At the HSEsol level, TlInS2 (space group I-4m2) shows a calculated energy gap of 2.02 eV. When TlInS2 (layered, C2/c) is measured, the band gap is 2.28 eV (fundamental absorption edge). At the r²SCAN level, monoclinic lithium indium aluminum sulfide Li5In2Al3S10 (space group No. 5) shows a formation energy of -1.33 eV atom⁻¹. At the HSE level, tetragonal barium holmium copper oxide Ba2HoCu3O6 (space group No. 123) shows a formation energy of -2.00 eV atom⁻¹. According to r²SCAN, Rb2NaRuBr6 (space group P-3m1) has a total magnetic moment per atom of 0.00 μ_B/atom.